First-principles data

| compound | symmetry | case | functional | remark | result | observed |
|---|---|---|---|---|---|---|
| NbN | - | (10-10) film, about 10 Å thick | RPBE | - | density of states within about 0.2 eV of the Fermi level 0.478 states/eV per atom | - |
| HfTiN2 | P-3m1 | (10-10) surface, 5.3 Å film | DFT-r2SCAN | - | density of states within about 0.2 eV of the Fermi level 0.298 states/eV per atom | - |
| 1T-LiTiS2 | P-3m1 | (10-10) surface, 14.7 Å film | DFT-PBE | - | density of states within about 0.2 eV of the Fermi level 0.515 states/eV per atom | - |
| CoIr2 | P-3m1 | (0001) surface, 19.1 Å film | DFT-PBEsol | - | density of states within about 0.2 eV of the Fermi level 1.268 states/eV per atom; spin polarisation near the Fermi level -13.11 %; largest spin moment on one atom 1.504 μB | - |
| Ti2AgZn | P4/mmm | (110) surface, 4.0 Å film | DFT (LDA) | - | density of states within about 0.2 eV of the Fermi level 1.385 states/eV per atom; spin polarisation near the Fermi level -0.29 %; largest spin moment on one atom 0.648 μB | - |
| SnZrSSe<sub>3</sub> | Cm | isolated sheet, 2 layers | PBE+D3(BJ) | - | density of states within about 0.2 eV of the Fermi level 0.192 states/eV per atom | - |
| Ni<sub>4</sub>Co | C2/m | (001)-oriented surface, 5.2 Å film | DFT-r2SCAN | - | density of states within about 0.2 eV of the Fermi level 1.161 states/eV per atom; spin polarisation near the Fermi level -74.50 %; largest spin moment on one atom 1.911 μB | - |
| cobalt (Co) | Fm-3m | - | optB88-vdW | - | density of states within about 0.2 eV of the Fermi level 1.207 states/eV per atom; mean Fermi velocity 3.591 10⁵ m/s; spin polarisation near the Fermi level -74.91 %; largest spin moment on one atom 1.609 μB | Co (cubic close-packed (fcc), nanocrystalline, Fm-3m): ordered moment = 1.8 μB (film, 21.6 nm, for Co, 300 K, SQUID magnetometry) |
| MgCuZnO3 | P3m1 | (11-20) surface, 4.8 Å film | DFT-PBEsol | - | density of states within about 0.2 eV of the Fermi level 0.352 states/eV per atom; spin polarisation near the Fermi level -78.28 %; largest spin moment on one atom 0.533 μB | - |
| CdTi | P4/nmm | (100)-oriented surface, 8.6 Å film | DFT-PBEsol | - | density of states within about 0.2 eV of the Fermi level 1.050 states/eV per atom | - |
| epsilon-Ti2N | P42/mnm | (100) surface, 7.4 Å film | DFT-PBE | - | density of states within about 0.2 eV of the Fermi level 1.156 states/eV per atom | - |
| In<sub>3</sub>Lu | Pm-3m | (111)-oriented surface, 7.8 Å film | revPBE+D3(BJ) | doubtful | density of states within about 0.2 eV of the Fermi level 0.557 states/eV per atom | - |
| GaPd<sub>2</sub>Sb | - | film with its surfaces parallel to the (100) planes, about 7 Å thick (on the ordered crystal's own axes), with Pb for the outermost Sb | DFT-PBEsol | - | density of states within about 0.2 eV of the Fermi level 0.454 states/eV per atom | - |
| RhRu<sub>3</sub> | Pmmn | (010)-oriented surface, 4.3 Å film | DFT-PBE | - | density of states within about 0.2 eV of the Fermi level 1.742 states/eV per atom | - |
| Cu<sub>2</sub>Pd<sub>5</sub> | C2/m | (100)-oriented surface, 5.5 Å film | DFT (LDA) | - | density of states within about 0.2 eV of the Fermi level 1.319 states/eV per atom | - |
| Al<sub>5</sub>Ni<sub>4</sub>Co | P4/m | (110)-oriented surface, 18.3 Å film | DFT-PBE | - | density of states within about 0.2 eV of the Fermi level 0.546 states/eV per atom; spin polarisation near the Fermi level 2.50 %; largest spin moment on one atom 0.298 μB | - |
| GeSnC<sub>2</sub> | R3m | (11-20)-oriented surface, 6.8 Å film | DFT-PBE | - | density of states within about 0.2 eV of the Fermi level 0.186 states/eV per atom | - |
| MoWSi<sub>4</sub> | C2/m | - | DFT-PBE | - | density of states within about 0.2 eV of the Fermi level 0.082 states/eV per atom | - |
| MoTi | Cmmm | (010)-oriented surface, 21.0 Å film | RPBE | - | density of states within about 0.2 eV of the Fermi level 1.224 states/eV per atom | - |
| In | - | (110) film, about 13 Å thick | DFT-r2SCAN | - | density of states within about 0.2 eV of the Fermi level 0.548 states/eV per atom | - |
| hexagonal close-packed elemental silver | - | - | BLYP | - | density of states within about 0.2 eV of the Fermi level 0.270 states/eV per atom; mean Fermi velocity 13.86 10⁵ m/s | - |
| B19 AuTi martensite | - | (110)-oriented surface, 6.1 Å film | DFT-PBEsol | - | density of states within about 0.2 eV of the Fermi level 1.090 states/eV per atom; spin polarisation near the Fermi level 22.32 %; largest spin moment on one atom 0.898 μB | - |
| Al<sub>2</sub>Li<sub>3</sub> | R-3m | (0001)-oriented surface, 14.0 Å film | optB88-vdW | - | density of states within about 0.2 eV of the Fermi level 0.430 states/eV per atom | - |
| ZrNb2CN2 | I4/mmm | - | DFT-PBEsol | - | density of states within about 0.2 eV of the Fermi level 0.399 states/eV per atom | - |